Calculated properties

When YAl2N3 (P-3m1) (on the lattice of InAl2N3) is calculated with HSE06 (remark: doubtful: the step to a band edge, which was taken from another method's bands, may not hold here), the calculated energy gap is 1.29 eV.

Experiment gives Cu2V2O7 (Fdd2) an ordered moment of 0.93 μB (for Cu, neutron diffraction). We ran rSCAN on monoclinic Cu2V2O7 (#12) and found that its maximum local spin moment is 0.609 μ_B.